Calculated properties

crystal	symmetry	theory	formation energy [eV/atom]	experiment
NaTl3	P6/mmm	r2SCAN	0.0	-
Ba3GeO	#62	r2SCAN+rVV10	-1.6	-
Cu2Sr2KCl2	#187	r2SCAN	-1.3	-
Bi2Br3Cl3	#149	r2SCAN+rVV10	-1.0	-
Au4ThCs	#166	r2SCAN	-0.5	-
VMoO6H	#1	r2SCAN	-2.0	-
Na2Ge2Si2O7	#147	r2SCAN+rVV10	-2.4	-
Cu2Pd3MoH	#25	r2SCAN	0.0	-
NaIO3	#62	r2SCAN+rVV10	-1.0	formation enthalpy -481.8 kJ/mol (298.15 K, National Bureau of Standards evaluation of thermochemical measurements)
MgCa3N	#194	r2SCAN+rVV10	-0.6	-
CrCo2O6	#162	r2SCAN	-1.4	-
Na4In2H	Cmmm	r2SCAN+rVV10	-0.2	-